formula, space group, case, functional, volume [Å³/atom], observed
AlCo2Zr, Pm-3m, -, EAM (force field), 15, -
Zr6CrSb2, P-62m, -, HSE, 21, -
SiCl3, R-3, at 1 GPa, PET-OMat-S+D3(BJ) (machine-learned potential), 27, -
VTiZrN3, P3m1, "biaxial ε_∥ = +0.8%, (0001) plane", GGA-PBEsol, 10, -
TlCrF6, R-3, +1.5% biaxial strain in the (0001) plane, r2SCAN+rVV10, 13, -
Sr4PBiS, I4mm, -, GGA-PBEsol, 34, -
TiMg2GeO6, C2/m, -, MACE-MPA-0 (machine-learned potential), 10, -
AlGaNAs, P3m1, -, PET-MAD-S 1.6 (machine-learned potential), 17, -
YLaO3, P-6m2, "biaxial ε_∥ = +1.6%, (0001) plane", HSE, 21, -
TaW2ZrC4, C2/m, -, GGA-PBEsol, 11, -
ZrMoSi, Pnma, +1.5% biaxial strain in the (001) plane, GGA-PBEsol, 17, -
NbSnPtS6, P3m1, at 1 GPa, rev-vdW-DF2, 20, -
Y2Se3, P-3m1, -, GGA-PBEsol, 26, -
chalcopyrite ZnGeAs2, -, under 1 GPa pressure, GGA-PBEsol, 22, ZnGeAs2 (I-42d) at ambient pressure: volume 22.40 Å³/atom (diffraction)
ZnPdSc2, Fm-3m, -, PET-MAD-S 1.6 (machine-learned potential), 18, -
Co7Al, Fm-3m, +0.8% biaxial strain in the (001) plane, GGA-PBEsol, 11, -